Computed values

| compound | symmetry | case | functional | theoretical bandgap energy [eV] | measured |
|---|---|---|---|---|---|
| ordered Cd₀.₈Hg₀.₂Te | R3m, #160 | +0.8% biaxial strain in the (0001) plane | PBEsol | 0.2 | unstrained Cd0.8Hg0.2Te (alloy, F-43m): band gap = 1.05 eV (300 K, optical transmission) |
| Ge₃SSeTe | I4mm, #107 | - | HSE06@PBE | 0.4 | - |
| N₃Nb₂Ti | C2/m, #12 | +0.5% biaxial strain in the (001) plane | PBEsol | 0.0 | - |
| O₅SbTa | I4mm, #107 | at 6 GPa | PBE0@PBE | 4.7 | - |
| silicon carbide | P3m1, #156 | - | GW (G0W0@PBE) | 1.3 | SiC (2H, P63mc): band gap = 3.33 eV (indirect, exciton gap) |
| BiMnO₂S | Fmm2, #42 | - | rev-vdW-DF2 | 0.0 | - |
| CdMg₄O₆Zn | P3̄m1, #164 | +2% uniaxial strain along [11-20], other dimensions held | LDA | 1.9 | - |
| Cd5HgS3Se3 | Cm | +3% biaxial strain in the (001) plane | PBE | 0.3 | - |
| PtSe₈Sn₃ | C2/m, #12 | -1% biaxial strain in the (001) plane | HSE06@PBE | 0.8 | - |
| ordered Ge₀.₅Si₀.₅O₂ | F4̄3m, #216 | - | PBEsol | 4.3 | - |
| zirconium germanate | P4̄m2, #115 | - | GW (G0W0@PBE) | 2.0 | - |
| silver indium sulfide | I4̄2d, #122 | on the lattice of AgInSe2 | HSE06 | 0.9 | unstrained AgInS2 (chalcopyrite, I-42d): band gap = 1.87 eV (direct) |